DFT results

* CsRbCd₂SbAs (Imm2): r2SCAN+SOC (remark: doubtful: the gap is so narrow that the bands may be crossed or inverted) calculated band gap 0.06 eV
* FeO2Cl (C2/m): HSE calculated band gap 1.55 eV
* wurtzite LiBr (P63mc): HSE06@PBE calculated band gap 6.06 eV; vs experiment: LiBr (Fm-3m): optical gap = 7.2 eV (lowest absorption peak)
* LiBi (P63/mmc): vdW-DF-C09 calculated band gap 0.00 eV; vs experiment: LiBi (P4/mmm): band gap = 0 eV (a metal, no gap)
* C₈H₆Te₂ (P2₁/c): HSE06+D3 calculated band gap 2.83 eV
* Pd₂AgCu₂In (P-6m2), lattice parameters set to Ni₂AgCu₂In values: r²SCAN calculated band gap 0.00 eV
* FeInO₄ (I4₁md): HSE (remark: doubtful: this method may have relaxed the cell to another structure than the given one) calculated band gap 1.95 eV
* Sr₂Mg₂SiSn (P2₁/m): HSE calculated band gap 0.00 eV
* Y2Si2O7 (P21/m): MS0 calculated band gap 5.97 eV
* WCo₂Ni (P4/mmm), ε_[001] = +1.2%, uniaxial: r²SCAN calculated band gap 0.00 eV
* SiH₂Br₂ (C2/c), at a pressure of 6 GPa: PBEsol+D3(BJ) calculated band gap 3.66 eV
* perovskite-type YRh₃B (Pm-3m): GGA-PBEsol calculated band gap 0.00 eV; vs experiment: band gap = 0 eV (a metal, no gap)
* NiAs-type MgTe (P63/mmc): HSE calculated band gap 1.46 eV; vs experiment: MgTe (zincblende, F-43m): band gap = 3.4 eV (direct, low temperature)
* InB₃N₃Sb (P3m1): rMS-RPBEl calculated band gap 0.00 eV
* Mg₂ZrPbO₆ (R3): HSE calculated band gap 3.97 eV
* C₆H₈N₂ (P2₁/c), at a pressure of 6 GPa: GW (G0W0 from r2SCAN) calculated band gap 4.52 eV
* PbSrSc4O8 (P-31m): DSH calculated band gap 5.50 eV
* Cd₃Pb₂Se₄Te (R3m): HSE calculated band gap 0.98 eV
* V₃Hf₄Ga (Pmmm): HSE calculated band gap 0.00 eV
* TaNb₂WTe₈ (P-6m2): LDA calculated band gap 0.00 eV
* NbW2AlC2 (P63/mmc): sX-LDA calculated band gap 0.00 eV
* RbZn₂I₅ (C2): M05-2X calculated band gap 6.66 eV
* CdCoO2 (P4/mmm): rSCAN calculated band gap 0.00 eV
* Ba3Fe2PbO9 (P-3m1): PBEsol+SOC (remark: not the ground state) calculated band gap 0.00 eV